First-principles data

[r2SCAN+rVV10] Fe4NaS4 (Cmmm, orthorhombic): formation energy from the elements = -0.62 eV atom⁻¹
[r2SCAN+rVV10] Hg3NbF6 (P-31m): crystal density = 8.20 g/cm3, crystal binding energy relative to isolated atoms = 3.77 eV atom⁻¹, total density of states (TDOS) at EF = 0.08 per eV per atom
[HSE06] CoFe5O8 (C2/m): magnetic moment per atom = 0.50 μB/atom
[PBE] GaMnCrC (R3m, rhombohedral): maximum magnetic moment on an individual atom = 1.80 μ_B, absolute spin polarisation at the Fermi level = 96 %
[r²SCAN] MnLi2GeO4 (Pc, monoclinic): maximum magnetic moment on an individual atom = 3.98 μ_B, spontaneous magnetization = 0.00 T, min(E_non-FM) − EFM = -4 meV per magnetic atom
[r²SCAN] TaSeBr (P-1, triclinic), no spin: formation energy from the elements = -0.95 eV atom⁻¹
[r2SCAN+D4] NH4PCl4 (P2_1, monoclinic): crystal density = 1.69 g/cm3, formation energy with respect to competing phases = 24 meV per atom
[r²SCAN] orthorhombic SnPd, no spin: theoretical Eg = 0.00 eV [lab value: SnPd (B31, Pnma): band gap 0 eV (a metal, no gap)]
[PBE] Zr2Ag3F14 (C2/m, monoclinic): magnetic moment per atom = 0.00 μB/atom
[HSE06] rhombohedral perovskite AlBiO3: theoretical Eg = 3.96 eV
[r²SCAN] SnNiGd2O6 (P2_1/c, monoclinic): magnetic moment per atom = 0.00 μB/atom
[r²SCAN] VLi4O4F (Cc, monoclinic): crystal density = 2.59 g/cm3, formation energy with respect to competing phases = 8 meV per atom, crystal binding energy relative to isolated atoms = 4.99 eV atom⁻¹
[r²SCAN] ZrAg3Cs2F12 (R-3m, rhombohedral): atomic volume = 19.1 Å³/atom
[r2SCAN+rVV10] SnCu3I6 (P312, trigonal): atomic volume = 31.4 Å³/atom
[r²SCAN] Mg6Cu16Si7-type Ni16Zr6Ge7: magnetic moment per atom = 0.00 μB/atom
[r²SCAN] ordered K0.5Li0.5IrTe2 (P-3m1, trigonal): formation energy from the elements = -0.63 eV atom⁻¹
[r2SCAN+U+rVV10] VLiI3 (P6_322, hexagonal): magnetic moment per atom = 0.00 μB/atom
[r2SCAN+rVV10] Fe2RbCl2F5 (P2_1/m, monoclinic): atomic volume = 19.2 Å³/atom
[r²SCAN] Be4Ni3V (P4/mmm, tetragonal): maximum magnetic moment on an individual atom = 1.46 μ_B, spontaneous magnetization = 0.43 T, absolute spin polarisation at the Fermi level = 22 %, min(E_non-FM) − EFM = 4.2 meV per magnetic atom
[r2SCAN+rVV10] MnCuRbF6 (C2/c, monoclinic): atomic volume = 14.8 Å³/atom
[r2SCAN+rVV10] SnNa4Se4 (P-42_1c, tetragonal): theoretical direct band gap = 1.99 eV
[PBE] GdCsO2 (P6_3/mmc, hexagonal): maximum magnetic moment on an individual atom = 6.81 μ_B, spontaneous magnetization = 0.00 T, min(E_non-FM) − EFM = -7 meV per magnetic atom
[diffusion Monte Carlo on cohesion (with LDA's fixed nodes)] NaSbSe2 (P4_12_12, tetragonal): diffusion Monte Carlo cohesive energy = 2.92 eV atom⁻¹
[PBE] orthorhombic yttrium nickelate perovskite: maximum magnetic moment on an individual atom = 0.77 μ_B, spontaneous magnetization = 0.22 T, absolute spin polarisation at the Fermi level = 53 %, min(E_non-FM) − EFM = 10 meV per magnetic atom [lab value: YNiO3 (monoclinic distorted perovskite, insulating state, P21/c): ordered moment 0.7 μB (powder, for Ni)]
[a learned potential, on a structure that the potential relaxed and DFT didn't] Li2CoGaGe (R3m): V_MLIP (MLIP-relaxed geometry, not DFT-relaxed) = 13.19 Å³/atom, MLIP formation energy (MLIP-relaxed structure, no DFT relaxation) = -0.057 eV atom⁻¹, MLP-predicted formation energy with respect to competing phases for a structure relaxed by the MLP only, without DFT = 294 meV per atom
[r2SCAN+U] calcite-type chromium borate (remark: the magnetic order is undecided): magnetic moment per atom = 0.60 μB/atom
[r2SCAN+rVV10] UMn4P2 (P42/mnm): crystal density = 8.34 g/cm3, formation energy with respect to competing phases = -23 meV per atom, crystal binding energy relative to isolated atoms = 4.50 eV atom⁻¹, total density of states (TDOS) at EF = 0.76 per eV per atom
[r2SCAN+U] FeMn2LiO4 (I-42m, tetragonal): maximum magnetic moment on an individual atom = 3.96 μ_B, spontaneous magnetization = 0.60 T, min(E_non-FM) − EFM = -239 meV per magnetic atom
[RPBE] AlIr4RhSc2B2 (P4/mbm, tetragonal), compare: elements: V0 (RPBE) = 13.63 Å³/atom, RPBE formation energy = -0.908 eV atom⁻¹
[r²SCAN] paramelaconite (Cu4O3): formation energy from the elements = -0.65 eV atom⁻¹
[r²SCAN] YPtZn2 (Pmmn), interstitial O: O binding energy (one added atom) = 3.86 eV, effective volume of one added oxygen atom = 7.2 Å3, difference in total cell magnetic moment (with minus without one interstitial O atom) = 0.00 μ_B
[PBE] Ba2C2O (P-3m1): theoretical direct band gap = 3.15 eV